Simulation summary

According to r2SCAN+rVV10, Sc2Te3 (scandium telluride) (space group C2/m) has a mean atomic volume of 30 Å^3/atom. When Sc2Te3 (Fddd) is measured, the volume is 29.41 Å³/atom (298 K, diffraction). At the vdW-DF-cx level, α-MoTe2 shows a mean atomic volume of 25 Å^3/atom. Experiment gives MoTe2 (P63/mmc) a volume of 24.96 Å³/atom (diffraction). At the hybrid DFT (HSE06) level, Sc2Cr3O12 (scandium chromium oxide) (space group P-1) shows a theoretical direct gap E_g^dir of 3.83 eV. At the DFT (r2SCAN) level, a (0001)-oriented WSi2N4 surface (space group P63/mmc) shows a valence band maximum below the vacuum level of 5.3 eV. According to DFT (r2SCAN), the (0 0 1) surface plane of Cd2RuCl6 (cadmium ruthenium chloride) (space group C2/m) has a surface energy per unit area of 0.0 J m-2. According to hybrid DFT (HSE06), Na2PSe2S (space group C2/m) has a theoretical direct gap E_g^dir of 3.25 eV and a theoretical energy gap including spin-orbit interaction of 2.87 eV. According to DFT (r2SCAN), BeCdSn2P4 (space group I-4) has a bulk modulus B_0 of 72 GPa. At the HSE06, of the electrons alone, at long wavelengths level, orthorhombic Sm2TiO5 shows a Δn of 0.019 and a refraction index of 1.971.